When In₂Al₄As₅Sb (P3m1) (biaxially strained by +1% in the (0001) plane) is calculated with r²SCAN, the hole effective mass (harmonic mean over directions) is 0.258 m0, the E(ε) − E(0) is 2.278 meV/atom and the mean in-plane normal stress in the tension-positive convention is 1.411 GPa. When C₅H₄Br₂OS₂ (C2/c) (at 2 gigapascals) is calculated with r2SCAN+D3(BJ) (remark: doubtful: the result may have an error that comes from the set-up or the analysis), the average electron effective mass is 1.45 m0. We ran MACE-MPA-0 (machine-learned potential) on NbWAu₈ (P4/m) and found that its lowest zone-center optical phonon frequency (negative if imaginary) is 50.87 cm⁻¹. When Cd3Zn3S2Te4 (Pm) is calculated with r²SCAN, the E_form is -0.60 eV atom⁻¹. We ran rev-vdW-DF2 on ZrSc₂Pt₃Zn₃ (Amm2) (remark: doubtful: it includes the strain energy of another functional's geometry) and found that its E_form is -0.89 eV atom⁻¹. When Cd2Zn4Se3Te3 (P3m1) is calculated with PET-OMat-S (machine-learned potential) (remark: without LO-TO splitting), the maximum zone-center phonon frequency (no LO-TO splitting) is 212 cm⁻¹. When NdOI (P4/nmm) is calculated with MS0, the maximum spin magnetic moment on a single atom is 2.569 μ_B. When RhNiCu3Al5 (P4mm) (+2% biaxial strain in the (100) plane) is calculated with r²SCAN, the unit cell dimension c is 14.73 Å, the calculated density is 6.276 g/cm^3, the average distance from each atom to its closest neighbor is 2.546 Å, the minimum first-shell distance around Al is 2.490 Å, the maximum first-shell Al–neighbour separation r_max is 3.031 Å and the ε⊥ (normal to the (100) plane) is -2.832 %. We ran PBEsol+D3(BJ) on ordered Cd₀.₅Hg₀.₅S₀.₅Se₀.₅ (P3m1) (biaxially strained by -0.8% in the (0001) plane) and found that its E(ε) − E(0) is 0.825 meV/atom and its mean in-plane normal stress in the tension-positive convention is -0.625 GPa. In the lab, Ar (Fm-3m) at ambient pressure shows an optical gap of 12.06 eV (n=1 exciton in vacuum-ultraviolet absorption). We ran vdW-DF-cx on fcc argon (Fm-3m) (at 1.5 gigapascals) and found that its computed lowest direct band-gap energy E_dir is 9.122 eV. When TiCr₂Ga₅ (I4/mmm) is calculated with r²SCAN (remark: not the ground state), the calculated density is 6.854 g/cm^3, the average distance from each atom to its closest neighbor is 2.644 Å, the lattice parameter a is 3.926 Å, the unit cell dimension c is 15.73 Å and the mean Cr-site bond distance (CN = 12) is 2.744 Å. When C₈H₇BrO₂ (P-1) is calculated with r2SCAN+D3(BJ) (remark: doubtful), the hole effective mass (harmonic mean over directions) is 3.375 m0. When CdI2-type vanadium(IV) telluride (uniaxially strained by +0.5% along [0001]) is calculated with TM, the density of states within about 0.2 eV of the Fermi energy is 0.752 states/eV per atom, the ⟨vF⟩ is 2.329 10⁵ m/s, the spin polarisation of the electronic states near the Fermi level is 51.13 % and the maximum spin magnetic moment on a single atom is 1.185 μ_B. We ran BEEF-vdW on Mg₅Y (C2/m) and found that its density of states within about 0.2 eV of the Fermi energy is 0.546 states/eV per atom and its ΔE relative to Cmmm is 30.07 meV/atom. When Ta₂Cr₃C₂N₃ (P3m1) is calculated with GGA-PBEsol, the density of states within about 0.2 eV of the Fermi energy is 0.235 states/eV per atom. We ran GGA-PBEsol on Pb₂Sn₃O₈ (C2/m) and found that its Debye temperature ΘD from the average sound velocity is 281.1 K.